{"formula": "Rh2NiMn", "sg": "P4/mmm", "xc": "r2SCAN meta-GGA", "largest local spin moment inside an integration sphere [μB]": 3.66}
{"formula": "TcO2F3", "sg": "P-1", "xc": "r2SCAN+rVV10", "V/N [Å³/atom]": 13.9}
{"formula": "MoLa3O7", "sg": "Pmn2_1", "xc": "r2SCAN+U", "number of electrons in occupied 5d states per La atom": 1.1, "mean energy of the filled lanthanum 5d states measured from the valence band edge [eV]": -3.62, "number of electrons in occupied 4f states per La atom": 0.2, "mean energy of the filled lanthanum 4f states measured from the valence band edge [eV]": -2.63, "number of electrons in occupied 4d states per Mo atom": 3.5, "mean energy of the filled molybdenum 4d states measured from the valence band edge [eV]": -4.82}
{"formula": "Pd7P3", "sg": "R-3", "experiment": "Pd7P3 (R3): volume 14.60 Å³/atom (diffraction)", "xc": "r2SCAN meta-GGA", "V/N [Å³/atom]": 14.8}